Simulation summary

[PBEsol] hexagonal Rb2NaP [P63/mmc, no. 194], +0.75% biaxial strain in the (0001) plane: volume = 33.2 Å³/atom
[PBEsol] rhombohedral La2CoSn [R3m, no. 160]: volume = 23.9 Å³/atom
[r²SCAN] tetragonal K2AlH5 [P4/mmm, no. 123]: volume = 15.3 Å³/atom
[PBEsol] TaNi4Al5 [P4/mmm]: volume = 12.6 Å³/atom
[optB86b-vdW] orthorhombic Zr4CN [Cmmm, no. 65], -1% biaxial strain in the (010) plane: volume = 16.2 Å³/atom
[MACE-MPA-0+D3(BJ) (machine-learned potential)] c-BN: volume = 5.9 Å³/atom [experimental value: volume = 5.91 Å³/atom (diffraction)]
[PBEsol] monoclinic WP2, -1.5% biaxial strain in the (100) plane: volume = 14.1 Å³/atom [experimental value: unstrained WP2 (C2/m): volume = 14.60 Å³/atom (diffraction)]
[r²SCAN] orthorhombic Hf2NbIrO8 [Cmm2, no. 35]: volume = 12.0 Å³/atom
[PBEsol] tetragonal BaSO4 [I41/amd, no. 141]: volume = 15.8 Å³/atom [experimental value: BaSO4 (Pnma): volume = 14.46 Å³/atom (diffraction)]
[r²SCAN] rhombohedral NiGaSb [R-3m, no. 166]: volume = 17.9 Å³/atom
[AM05] tetragonal B2PAs [P-4m2, no. 115], at 12 GPa: volume = 11.7 Å³/atom
[MS-B86bl] LiCaAs [P4/nmm]: volume = 29.2 Å³/atom
[BLYP] PtNi2Si4 [R-3m]: volume = 14.7 Å³/atom
[r²SCAN] Ca2FeCo3Si2P2 [C2]: volume = 14.3 Å³/atom
[PET-MAD-S 1.6 (machine-learned potential)] monoclinic Pb2HgSn3Se6 [C2/m, no. 12]: volume = 28.5 Å³/atom
[PBEsol] BaMg2O3 [Immm]: volume = 13.1 Å³/atom
[r2SCAN+rVV10] tetragonal SnS2 [I4/mmm, no. 139]: volume = 20.2 Å³/atom
[r²SCAN] tetragonal ordered In0.5Al0.5Bi [I-42d, no. 122]: volume = 35.2 Å³/atom
[PET-MAD-S 1.6 (machine-learned potential)] B3 MgSe: volume = 26.4 Å³/atom
[PBEsol] Mg4La2AlInO2 [I4/mmm]: volume = 20.2 Å³/atom
[r2SCAN+D3(BJ)-ATM] monoclinic YScGe2O7 [C2, no. 5], -1.6% biaxial strain in the (001) plane: volume = 12.8 Å³/atom
[HSE06+D3(BJ)] HfSe3 [P21/m]: volume = 22.3 Å³/atom
[PET-OMAD-S (machine-learned potential)] trigonal ordered In0.5Ga0.5N [P3m1, no. 156], at 3 GPa: volume = 13.2 Å³/atom
[PBEsol] cubic KNa2Sb [Fm-3m, no. 225]: volume = 28.2 Å³/atom